First-principles data

PBE0@PBE predicts that rutile SnO2(001) surface (P42/mnm) (film thickness 6.4 Å) has an ionization potential of 8.7 eV. Measurements on SnO2 (P42/mnm) find an ionisation energy of 8.6 eV.
LDA predicts that an ultrathin sheet of ordered W0.5Mo0.5O2 (Cm) (2 ML) has an ionization potential of 6.7 eV.
PBEsol predicts that zinc-blende GaSb(110) surface (F-43m) (film thickness 11.0 Å) has an ionization potential of 4.4 eV. Experimentally, the (110) surface of GaSb (F-43m) has an ionisation energy of 4.79 eV (single crystal, (110) face, 1x1 surface).
LDA gives an ultrathin sheet of PbSn2O3 (Pmmn) (2 ML) an ionization potential of 4.7 eV.
vdW-DF-C09 predicts that a sheet of Hf2ZrTiS8 (P2/m) (2 layers) has an ionization potential of 6.2 eV.
PBEsol predicts that the (010) surface of YScInN3 (Imm2) (9.4 Å film) has an ionization potential of 3.9 eV.
vdW-DF-cx gives ZrGeO4(001) surface (I41/a) (film thickness 5.3 Å) an ionization potential of 7.3 eV.
LAK gives B1 LiCl(110) surface (film thickness 8.9 Å) an ionization potential of 7.1 eV.
PBE predicts that AlBN2(010) surface (Pmc21) (film thickness 15.0 Å) has an ionization potential of 5.2 eV.
LDA gives In2Ga2PAs3(11-20) surface (R3m) (film thickness 6.1 Å) an ionization potential of 5.2 eV.
PBEsol gives InCu3O2(0001) surface (R-3m) (film thickness 13.1 Å) an ionization potential of 4.3 eV.
PBEsol gives t-HfO2(100) surface (film thickness 3.6 Å) an ionization potential of 6.1 eV.
rVV10 predicts that beta-Si3N4(0001) surface (film thickness 5.8 Å) has an ionization potential of 6.3 eV.
PBE gives the (11-20) surface of Si2CGe (P3m1) (6.8 Å film) an ionization potential of 4.3 eV.
HSE06@PBE predicts that Cs3BrI2(110) surface (P4/mmm) (film thickness 6.3 Å) has an ionization potential of 5.8 eV.
HSE06@PBE gives cinnabar HgTe(10-10) surface (film thickness 10.4 Å) an ionization potential of 5.1 eV. When HgTe (F-43m) is measured, the ionisation energy is 5.5 eV (photoelectric threshold).
PBEsol predicts that GaAlNP(11-20) surface (P3m1) (film thickness 3.5 Å) has an ionization potential of 5.7 eV.
revPBE predicts that ordered Ge0.5Sn0.5O2(001) surface (P21/c) (film thickness 7.7 Å) has an ionization potential of 6.9 eV.
PBEsol predicts that beta-Sn3N4(0001) surface (film thickness 3.4 Å) has an ionization potential of 6.1 eV. When Sn3N4 (Fd-3m) is measured, the ionisation energy is 5.9 eV (film).
LDA predicts that a sheet of NaNbCl6 (P21/c) (2 layers) has an ionization potential of 7.8 eV.
PBEsol gives Bi substituting for Sb (site 1 of 2) in a sheet of GeSb2Te4 (1 in 8) (remark: doubtful) an ionization potential of 4.5 eV.
LDA gives an ultrathin sheet of MoSSe (P63mc) (4 ML) (remark: doubtful) an ionization potential of 3.6 eV.
r²SCAN predicts that TiSiN2O(010) surface (Cc) (film thickness 8.7 Å) has an ionization potential of 5.3 eV.
optB88-vdW predicts that hexagonal GaP(11-20) surface (film thickness 3.8 Å) has an ionization potential of 5.8 eV. Measurements on GaP (F-43m) find an ionisation energy of 5.86 eV.
LDA gives zircon-type ZrSiO4(110) surface (film thickness 7.0 Å) an ionization potential of 8.1 eV.
PBEsol predicts that the (110) surface of Sc4InN5 (I4/mmm) (9.0 Å film) has an ionization potential of 3.9 eV.
PBE gives the (110) surface of AlSb (F-43m) (19.6 Å film) an ionization potential of 4.8 eV. Experimentally, it has an ionisation energy of 5.22 eV ((110) face).
PBE+D3(BJ) gives cubic InN(110) surface (film thickness 7.1 Å) an ionization potential of 5.3 eV.
optB88-vdW predicts that beta-Ga2Se3(010) surface (film thickness 5.8 Å) has an ionization potential of 5.7 eV.
HSE06 predicts that an ultrathin sheet of Bi2Sb2SeTe5 (remark: doubtful) has an ionization potential of 5.4 eV.
HSE06@PBE predicts that an ultrathin sheet of In6Se5S (Cm) (1-layer-thick film) (remark: doubtful) has an ionization potential of 6.5 eV.
PBE+D3(BJ) predicts that a (11-20)-oriented slab of GaAlSbBi (approximately 9 Å thick, indexed in the unit cell of the ordered structure) has an ionization potential of 4.4 eV.